DFT results

The (001) facet of monoclinic Zr4NiSi4 in C2/m (ISPIN = 1) was studied in r²SCAN, where its E_surf equals 1.83 J m-2.

Within a learned potential, on a structure that the potential relaxed and DFT didn't, orthorhombic YMnF7 in Pmmn is found to have a volume of the MLFF-optimized structure without DFT optimization of 11.74 Å³ per atom, an E_f (MLIP energy and geometry, not DFT-relaxed) of -3.210 eV atom⁻¹ and a ΔE_MLIP vs. competing phases (MLIP-relaxed, not DFT-relaxed) of 114 meV per atom.

monoclinic Ti2WO6 in P2/m was studied in r2SCAN+U, where its average volume per atom equals 10.8 Å³ per atom.

tetragonal CoBe2Si in I-4m2 (double counting: fixed, bands: r2scan, kelvin: 600) was studied in r2SCAN+DMFT at 600 K with a fixed double counting, where its magnetic-ion contribution to the states at the poorer edge of the DMFT gap (0 if there is no gap or a wide band sets it) equals 0.00 %.

Within r²SCAN, tetragonal V6ZnSn in P4/mmm is found to have a formation energy per atom of -0.09 eV atom⁻¹.

Within r²SCAN, YCu3O6 in P31m is found to have a theoretical bandgap energy of 0.74 eV.

Within r2SCAN+rVV10, K4Ag18Te11 in Fm-3m is found to have an average volume per atom of 24.7 Å³ per atom.

YTiN2 in P4/n was studied in r²SCAN, where its formation energy per atom equals -1.78 eV atom⁻¹.

monoclinic LaAg3SnO5 in P2 was studied in r2SCAN+rVV10, where its net spin moment equals 0.00 Bohr magnetons per atom.

hexagonal HfTiMn3Si in P63mc was studied in r²SCAN (remark: the magnetic order is undecided), where its maximum local magnetic moment equals 2.52 μB, its μ_0M_s equals 0.17 T and its modulus of the electron spin polarization P(EF) equals 16 %.

HfSi2O6 in C2/c was studied in r²SCAN, where its average volume per atom equals 12.7 Å³ per atom.

rhombohedral Si2OF6 in R-3 was studied in HSE06, where its theoretical minimum direct band gap equals 9.50 eV.

triclinic In2IrO5 in P-1 (ISPIN = 1) was studied in r²SCAN, where its average volume per atom equals 12.5 Å³ per atom.

Within r²SCAN, K3CuSb2 in P21 (no spin) is found to have a theoretical minimum direct band gap of 1.03 eV.

Within HSE06+D3, MgGeO2(OH)2 in Fdd2 is found to have a net spin moment of 0.00 Bohr magnetons per atom.

Within LDA+U, monoclinic Na6Li2Co5MnW6O28 in Cm is found to have a turn angle per unit length of the magnetic spiral by the generalized Bloch theorem (GBT) of 419 ° per nm.

Within r²SCAN, the (111) facet of tetragonal Fe2NiCu in P4/mmm is found to have a workfunction of 4.87 eV.

orthorhombic SrNiHf2O6 in Pmma was studied in r2SCAN+U, where its formation energy per atom equals -3.23 eV atom⁻¹.

trigonal BeB2C2 in P-3m1 was studied in HSE06, where its theoretical minimum direct band gap equals 2.59 eV.

The (001) facet of orthorhombic Fe5Si3 in Cmmm was studied in r²SCAN, where its E_surf equals 2.12 J m-2.

orthorhombic MnVSiO4 in Pnma was studied in r2SCAN+U, where its formation energy per atom equals -2.57 eV atom⁻¹.

monoclinic Ba2NiAlN3 in C2/m was studied in r²SCAN, where its theoretical minimum direct band gap equals 0.27 eV.

monoclinic CuHfVO5 in C2/m was studied in PET-MAD, harmonic, on a structure that the potential relaxed and DFT didn't, where its MLIP-predicted lowest ω_opt(Γ) (< 0 if imaginary) equals -36 cm-1, its highest Γ-point phonon frequency without LO-TO splitting (machine-learning potential) equals 903 cm-1, its lowest phonon frequency at cell-doubling wavevectors from a machine-learning potential (negative if imaginary) equals -39 cm-1, its imaginary soft-mode frequency from an ML potential (most negative value, 0 if none) equals -39 cm-1 and its maximum phonon frequency (machine-learning potential) equals 935 cm-1.

Within r²SCAN, the (301) surface of TaNb4Fe4Ge4 in I4/m is found to have an E_surf of 2.06 J m-2.

Within r²SCAN, orthorhombic Co2GeS4 in Pnma (remark: the magnetic order is undecided) is found to have a net spin moment of 0.29 Bohr magnetons per atom.

tetragonal YZn4Ge2 in P42/mnm was studied in r²SCAN, where its net spin moment equals 0.00 Bohr magnetons per atom.

orthorhombic V3Te2Se in Pmmn was studied in r2SCAN+rVV10, where its formation energy per atom equals -0.44 eV atom⁻¹.

Within r2SCAN+U, CuV4O11 in Cm is found to have an average volume per atom of 11.5 Å³ per atom.

Within r2SCAN+rVV10, triclinic Mo3S7 in P1 is found to have a density ρ of 4.25 g/cm³, an energy relative to competing phases of 12 meV per atom and a crystal binding energy relative to isolated atoms of 4.83 eV atom⁻¹.

Within AFQMC on the volume (with the RPA's size correction and r2SCAN's curve), α-PbO2-type GeO2 is found to have an equilibrium volume V0 from auxiliary-field QMC of 9.14 Å³ per atom and a B_AFQMC of 251 GPa. Experiment gives it a bulk modulus of 256 GPa (powder, diamond-anvil X-ray diffraction). Experiment gives GeO2 (P42/mnm) a volume of 9.26 Å³/atom (diffraction).

Within r2SCANh, monoclinic NaTlRhMo2O3(PO4)3 in P21/m is found to have an average volume per atom of 13.0 Å³ per atom.

Within r²SCAN, orthorhombic Pd3Se in Cmcm is found to have an incompressibility of 112 GPa.